orthorhombic GaAl$_{5}$As$_{6}$ (space group Pmm2), +2% uniaxial deformation along [010] / PBE0@PBE / calculated E$_{g}$^dir 2.554 eV
TlBiS2 (space group R-3m) / revPBE / calculated E$_{g}$^dir 0.675 eV; vs lab value: band gap 0.4 eV
MgO, sheet / DFT-LDA / calculated E$_{g}$^dir 4.106 eV
Ag2ZnGeS4 (space group I-4), -0.75% biaxial strain in the (001) plane / HSE06@PBE / calculated E$_{g}$^dir 2.088 eV; vs lab value: unstrained Ag2ZnGeS4 (tetragonal, I-42m): band gap 2.5 eV
MgZnO2 (space group P3m1) / HSE03 / calculated E$_{g}$^dir 3.076 eV; vs lab value: MgZnO2 (alloy, P63mc): band gap 4.5 eV (film)
rhombohedral InAlO$_{3}$ (space group R3m), (11$\bar{2}$0) in-plane biaxial strain of -1% / AM05 / calculated E$_{g}$^dir 2.324 eV
cubic Ba$_{2}$ZrSnO$_{6}$ (space group Fm$\bar{3}$m) / HSE06@PBE / calculated E$_{g}$^dir 6.118 eV; vs lab value: BaZr0.5Sn0.5O3 (alloy, Pm-3m): band gap 4.2 eV (UV-vis diffuse reflectance at room temperature)
Bi$_{2}$ScSbSe$_{2}$Te$_{4}$, isolated sheet, isotropic in-plane strain of +6% / DFT (PBE) / calculated E$_{g}$^dir 0.994 eV
SnGeSSe3 (space group P3m1) / GW (G0W0 from PBE) / calculated E$_{g}$^dir 1.068 eV
orthorhombic SrTiO$_{2}$Se (space group Pmm2), at p = 5 GPa / DFT-LDA / calculated E$_{g}$^dir 1.070 eV
ZrTi2O6 (space group C222) / DFT (PBE) / calculated E$_{g}$^dir 3.879 eV
orthorhombic RuAl$_{2}$ (space group Fddd), -2% uniaxial deformation along [100] / r2SCAN0 / calculated E$_{g}$^dir 2.582 eV
tetragonal InAlP$_{2}$ (space group P$\bar{4}$m2) / GW (G0W0 from PBE) / calculated E$_{g}$^dir 2.307 eV; vs lab value: Al0.5In0.5P (alloy, F-43m): smallest direct gap 2.69 eV (film, 5 K)
TaCl2I2 (space group Immm), +2.25% shear strain between [010] and [100] / PBE0@PBE / calculated E$_{g}$^dir 2.637 eV
SnGeSeTe (space group Pmn21), +2% uniaxial strain along [001] / GW (G0W0 from PBE) / calculated E$_{g}$^dir 0.867 eV
Pb2TeSeO6 (space group Pm) / DFT (PBE) / calculated E$_{g}$^dir 2.618 eV
monoclinic Al$_{2}$SiO$_{5}$ (space group C2/c) / HSE06@PBE / calculated E$_{g}$^dir 7.938 eV; vs lab value: Al2SiO5 (Pnma): band gap 9.1 eV (single crystal, XPS valence edge plus core-level electron energy loss onset)
InAl5N6 (space group R3) / DFT-LDA / calculated E$_{g}$^dir 2.801 eV
hexagonal CrSi$_{2}$, -1.2% uniaxial deformation along [0001] / GW (G0W0 from PBE) / calculated E$_{g}$^dir 0.656 eV; vs lab value: unstrained CrSi2 (P6222): smallest direct gap 0.67 eV (optical absorption)
AlN (space group F-43m), -0.8% biaxial strain in the (110) plane / PBE+D3 / calculated E$_{g}$^dir 4.233 eV; vs lab value: AlN (F-43m): smallest direct gap 5.93 eV (film, spectroscopic ellipsometry)
marcasite-type RuSb$_{2}$ / hybrid DFT (HSE06) / calculated E$_{g}$^dir 0.960 eV; vs lab value: smallest direct gap 0.79 eV (orthorhombic marcasite-type, single crystal, along c, infrared reflectivity)
tetragonal SnWO$_{5}$ (space group I4mm) / revPBE / calculated E$_{g}$^dir 2.143 eV
trigonal Ga$_{4}$TeSe$_{2}$S (space group P3m1) / GW (G0W0 from PBE) / calculated E$_{g}$^dir 1.318 eV
tetragonal KTlI$_{2}$ (space group P4/mmm) / GW (G0W0 from PBE) / calculated E$_{g}$^dir 4.209 eV